Calculated properties

Compound & Space group & Theory & Remark & Result & observed \\
\hline
tetragonal Cr2Th3N6 & I4/mmm & r2SCAN & - & highest magnetic moment on any atom 1.74 μB; saturation magnetic polarisation Js 0.00 T; absolute spin polarisation at the Fermi level 0.00 %; magnetic energy difference ΔE = E_other − EFM (lowest-energy other order) -98 meV per magnetic atom & - \\
rhombohedral Y2ReFe3 & R-3m & r2SCAN & - & highest magnetic moment on any atom 2.63 μB; saturation magnetic polarisation Js 0.00 T; absolute spin polarisation at the Fermi level 0.00 %; magnetic energy difference ΔE = E_other − EFM (lowest-energy other order) -113 meV per magnetic atom & - \\
Nb3V2Te4 & Cm & r2SCAN & - & highest magnetic moment on any atom 2.17 μB; saturation magnetic polarisation Js 0.00 T; absolute spin polarisation at the Fermi level 0.00 %; magnetic energy difference ΔE = E_other − EFM (lowest-energy other order) -118 meV per magnetic atom & - \\
monoclinic NaFe21O32 & C2 & r2SCAN+U & - & highest magnetic moment on any atom 3.98 μB; saturation magnetic polarisation Js 0.49 T; magnetic energy difference ΔE = E_other − EFM (lowest-energy other order) -270 meV per magnetic atom & - \\
monoclinic Mn5S8 & C2/m & r2SCAN+rVV10 & the magnetic order is undecided & highest magnetic moment on any atom 4.01 μB; saturation magnetic polarisation Js 0.33 T; absolute spin polarisation at the Fermi level 25 % & - \\
ScSi2O6 & P21/m & r2SCAN & the magnetic order is undecided & highest magnetic moment on any atom 0.57 μB; saturation magnetic polarisation Js 0.05 T; magnetic energy difference ΔE = E_other − EFM (lowest-energy other order) 0.0 meV per magnetic atom & - \\
tetragonal KFeO2 & I-42d & r2SCAN & - & highest magnetic moment on any atom 3.50 μB; saturation magnetic polarisation Js 0.00 T; magnetic energy difference ΔE = E_other − EFM (lowest-energy other order) -441 meV per magnetic atom & KFeO2 (Pbca): ordered moment = 3.91 μB (for Fe, neutron powder diffraction) \\
monoclinic Co2Ni3In & P21/m & r2SCAN & - & highest magnetic moment on any atom 2.05 μB; saturation magnetic polarisation Js 0.78 T; absolute spin polarisation at the Fermi level 60 %; magnetic energy difference ΔE = E_other − EFM (lowest-energy other order) 12 meV per magnetic atom & - \\
hexagonal MnNb2N3 & P63/mcm & r2SCAN & - & highest magnetic moment on any atom 3.91 μB; saturation magnetic polarisation Js 0.00 T; absolute spin polarisation at the Fermi level 0.00 %; magnetic energy difference ΔE = E_other − EFM (lowest-energy other order) -107 meV per magnetic atom & - \\
monoclinic CrSbF10 & P21/c & r2SCAN+U+rVV10 & the magnetic order is undecided & highest magnetic moment on any atom 0.83 μB; saturation magnetic polarisation Js 0.08 T; magnetic energy difference ΔE = E_other − EFM (lowest-energy other order) 0.0 meV per magnetic atom & - \\
orthorhombic SrCoN & Cmcm & r2SCAN & - & highest magnetic moment on any atom 1.42 μB; saturation magnetic polarisation Js 0.00 T & - \\
triclinic Ga2SnVO4 & P1 & r2SCAN+U+rVV10 & - & highest magnetic moment on any atom 1.50 μB; saturation magnetic polarisation Js 0.00 T; absolute spin polarisation at the Fermi level 0.00 %; magnetic energy difference ΔE = E_other − EFM (lowest-energy other order) -14 meV per magnetic atom & - \\